1. V<sub>2</sub>Co<sub>2</sub>Au in #127, (100) facet, d<sub>slab</sub> = 13.6 Å: hybrid DFT (HSE06) calculated electronic band gap 0.0 eV
2. Ni<sub>5</sub>S<sub>8</sub> in #12: DFT (PBEsol) formation energy per atom -0.4 eV/atom
3. ordered AlP<sub>0.2</sub>Sb<sub>0.8</sub> in #82: SevenNet-0 (machine-learned potential) (remark: without LO-TO splitting) highest Γ-point phonon frequency 344 cm^-1
4. Sn3SiS6 in R3: DFT (LDA) formation energy per atom -0.6 eV/atom
5. Sn<sub>2</sub>PtSe<sub>6</sub> in #148, freestanding sheet, 1-layer-thick film: hybrid DFT (HSE06) calculated electronic band gap 2.2 eV
6. GaB<sub>4</sub>P<sub>4</sub>Sb in #44, neutral V<sub>B</sub> defect (site 2 of 4), calculated in a cell of 50 atoms: optB88-vdW density of electronic states g(E) within roughly 0.4 eV on either side of the Fermi level 0.084 states/eV per atom
7. inverse Heusler Mn<sub>2</sub>CoGe, Zn<sub>Ge</sub> defect, sublattice concentration 1/8: DFT (PBEsol) (remark: doubtful) a 5.647 angstrom, average distance from the impurity site to the 8 nearest atoms 2.469 angstrom, atomic volume change ΔΩ/Ω<sub>0</sub> -0.006 %
8. TiSn4S8Se2 in C2/m: TM hole effective mass (harmonic mean over directions) 0.441 m₀
9. TlCl in #225: hybrid DFT (HSE06) calculated electronic band gap 3.3 eV; vs lab value: TlCl (Pm-3m): band gap 3.2 eV (single crystal, luminescence excitation spectra)
10. Co<sub>6</sub>NiCu<sub>5</sub> in #6: r²SCAN+rVV10 density of electronic states g(E) within roughly 0.4 eV on either side of the Fermi level 0.706 states/eV per atom, spin polarization around the Fermi energy -59.73 %, largest on-site spin moment 1.998 μB
11. La<sub>2</sub>CuIn<sub>7</sub> in #99, neutral V<sub>In</sub> defect (site 2 of 5), 30-atom host supercell, chemical potentials taken from the elemental phases: hybrid DFT (HSE06) (remark: doubtful: it includes the strain energy of another functional's geometry) formation enthalpy -0.4 eV
12. MgZn<sub>2</sub>SSe<sub>2</sub> in #156: hybrid DFT (HSE06) calculated electronic band gap 2.6 eV